Calculated properties

Calculations on TiV4W [F-43m] with HSE06 (remark: doubtful: the cell's symmetry or starting geometry may have kept it from a lower structure) yield a D(E) averaged from about 0.2 eV below to about 0.2 eV above E_F of 1.298 states/eV per atom.

As measured, BiKSe2 (R-3m) at ambient pressure has a volume of 30.22 Å³/atom (298 K, diffraction). With LDA, we obtain for BiKSe2 [R3m] (at 3 GPa) a V/N of 26.9 A^3/atom.